DFT results

Formula, Symmetry, System, Theory, Mean atomic volume [A^3/atom], measured
Cd2SeTe, #3, -, PBEsol, 27.3, -
Fe3Li, #221, -, LDA, 10.1, -
2H-germanium, -, uniaxial strain ∥ [11-20]: +0.5%, PBEsol, 23.0, unstrained Ge (Fd-3m): volume 22.63 Å³/atom (diffraction)
SiO2, P1, -, PBEsol, 17.3, volume 14.74 Å³/atom (diffraction)
Li2Sn2C3, #160, -, PBEsol, 13.9, -
MnFe3, #187, -, MEAM (force field), 11.9, -
In2Ga2SSe3, #156, (0001) plane strained biaxially by -1%, PET-MAD-S 1.6+D3(BJ) (machine-learned potential), 25.6, -
hcp zinc, -, (11-20) plane strained biaxially by +0.75%, vdW-DF, 15.5, unstrained Zn (P63/mmc): volume 15.21 Å³/atom (diffraction)